L12 PuPd3: theory against experiment

Volume. Calculations give 17.16 Å³/atom with r2SCAN, 16.45 Å³/atom with PBEsol and 17.93 Å³/atom with MACE-MPA-0 (machine-learned potential). Experiment gives 16.94 Å³/atom (diffraction).

Lattice constant a. Calculations give 4.037 Å with PBEsol. In the lab it is 4.105 Å (cubic AuCu3 type), 4.077 Å (diffraction) and 4.102 Å (AuCu3 type).

Band gap. Calculations give 0.00 eV with PBEsol, 0.00 eV with vdW-DF-cx, 0.00 eV with OFR2, 0.00 eV with r2SCAN and 0.00 eV with MS0. In the lab it is 0 eV (a metal, no gap).